With DFT (PBEsol), we obtain for LaSb₂ (Cmce) (+2.4% biaxial strain in (001), no Poisson relaxation) (remark: doubtful) a near-Fermi-level density of states (DOS, window half-width ≈ 0.4 eV) of 0.436 states/eV per atom and a total energy per atom referenced to zero strain of 15.57 meV atom⁻¹.

With DFT (r2SCAN), we obtain for V₃CoP₄O₁₆ (Pm) a net magnetic moment μ of 0.00 μ_B/atom.

Calculations on NbSi₃C₄ (P3m1) with GFN1-xTB (tight binding) yield an atomic volume of 11.9 Å³/atom.

Calculations on CdHg₃S₂Se₂ (P3m1) with Stillinger-Weber (force field) (remark: without LO-TO splitting) yield a highest-frequency Γ mode without LO–TO splitting of 344 cm⁻¹.

Calculations on V₂MnB₂ (Pnnm) with DFT (PBE) yield a largest local spin magnetic moment μ_spin of 0.000 Bohr magnetons.

With DFT (PBEsol), we obtain for Nb2TiVSi4 (Pmm2) (-1.2% uniaxial strain along [100]) a near-Fermi-level density of states (DOS, window half-width ≈ 0.2 eV) of 0.491 states/eV per atom, a total energy per atom referenced to zero strain of 0.569 meV atom⁻¹ and a uniaxial normal stress (compression negative) of -0.707 GPa.

With DFT (PBEsol), we obtain for PdFe₂ (P3̄m1) a lowest zone-centre optic mode frequency (negative when imaginary) of -82.26 cm⁻¹.

With PET-MAD-S 1.6 (machine-learned potential), we obtain for Sc₂AgSiN₄ (P6̄m2) a ΔH_f of -0.90 eV/atom.

With PET-OMat-S (machine-learned potential), we obtain for Sc2AlInN4 (Imma) an atomic volume of 11.2 Å³/atom.

With MACE-MPA-0 (machine-learned potential), we obtain for Hf₃Si₃N₈ (Pm) (remark: without LO-TO splitting) a highest-frequency Γ mode without LO–TO splitting of 798 cm⁻¹.

With PBE+D3(BJ), we obtain for Bi2Se (P-3m1) (+3.6% uniaxial strain along [11-20], other dimensions held) a uniaxial normal stress (compression negative) of 2.174 GPa.

In experiments on BeSe (F-43m), the electronic permittivity is 6.1. With DFT (PBE), we obtain for BeSe (P42/mnm) a lowest zone-centre optic mode frequency (negative when imaginary) of 44.01 cm⁻¹, an average ε_∞ of 5.755, an isotropically averaged refractive index n(λ → ∞) of 2.399 and a birefringence (n_e − n_o) of -0.030.